Simulation summary

Within DFT-PBEsol, tetragonal YRhSi (#129) is found to have an atomic volume of 18.3 A^3/atom. Within DFT-r2SCAN, orthorhombic KInS (#63) is found to have a calculated band gap of 0.00 eV. Within vdW-DF3-opt1, chalcopyrite CuBS₂ is found to have a calculated band gap of 1.71 eV. In experiments on CuBS2 (I-42d), the band gap is 3.61 eV (powder, UV-Vis diffuse reflectance). orthorhombic bismuth indate (BiInO₃) (#62) was studied in DFT (LDA), where its atomic volume equals 13.5 A^3/atom. In experiments on it, the volume is 13.99 Å³/atom (diffraction). tetragonal TiTaCu (#129) (lattice parameters set to TiWCu values) was studied in WC, where its density of states N(E) averaged over approximately E_F ± 0.2 eV equals 0.887 states/eV per atom. Li2SrPbBi2 (P-3m1) was studied in DFT-HSE06, where its calculated band gap equals 0.34 eV. rhombohedral Sn₃SSe₅ (#146) (shear strain of +1.2% between the [1-100] and [11-20] directions) was studied in HSE06+D3(BJ), where its calculated band gap equals 1.38 eV. When unstrained Sn3SSe5 (alloy, P-3m1) is measured, the optical gap is 1.41 eV (300 K, piezoreflectance). Within MS2, tetragonal LuAu₂In₂ (#139) (remark: doubtful: it includes the strain energy of another functional's geometry) is found to have a formation energy of -0.44 eV/atom. Within DFT-HSE06, monoclinic AlGa₄N₄P (#8) is found to have an atomic volume of 12.6 A^3/atom. Ca2ScSe3 (C2/m) was studied in HSEsol, where its density of states N(E) averaged over approximately E_F ± 0.4 eV equals 0.306 states/eV per atom. Ba2MgTe2F2 (P-4m2) was studied in DFT-r2SCAN, where its atomic volume equals 28.3 A^3/atom. Within vdW-DF3-opt1, cubic Mg₂ScCu (#216) is found to have a density of states N(E) averaged over approximately E_F ± 0.2 eV of 0.609 states/eV per atom and an average band velocity magnitude at E_F of 3.805 10⁵ m/s. rhombohedral In₄Al₃N₆As (#160) was studied in DFT-PBEsol, where its formation energy equals -0.35 eV/atom. Within HSE06+BSE, trigonal beryllium selenide (BeSe) (#164) is found to have a binding energy of the first direct exciton of 0.550 eV and an index of refraction at 589 nm (excitons included) of 2.491. Within DFT-HSE06, MgGeN2 (R3m) (+1% biaxial strain in the (10-10) plane) is found to have a calculated band gap of 1.36 eV. Experiment gives MgGeN2 (Pna21) a band gap of 4.28 eV (film, optical transmittance). hexagonal W₂TiMoTe₈ (#187) ([11-20] axis strained uniaxially by +1.5%) was studied in HISS (remark: doubtful), where its calculated direct band gap equals 0.983 eV.